HSE06+D3 predicts that ErPdSb (F-43m) has a lattice constant a of 6.404 Å. Experiment gives it a = 6.472 Å (single crystal, single-crystal X-ray diffraction). BLYP predicts that Hg3Se2Br2 (C2/m) (remark: it relaxed far from the starting structure) has a lattice constant a of 20.558 Å, a lattice constant b of 10.038 Å, a lattice constant c of 9.904 Å and a cell angle β of 90.56 degrees. In the lab, it shows a = 17.529, b = 9.408, c = 9.775 Å (on the paper's own axes). vdW-DF3-opt2 gives cobalt triphosphide skutterudite a lattice constant a of 7.701 Å. When CoP3 (Im-3) is measured, a = 7.707 Å. BEEF-vdW gives GdPd3 (Pm-3m) a lattice constant a of 4.189 Å. Experimentally, GdPd3 (Pm-3m) has a = 4.08 Å (diffraction).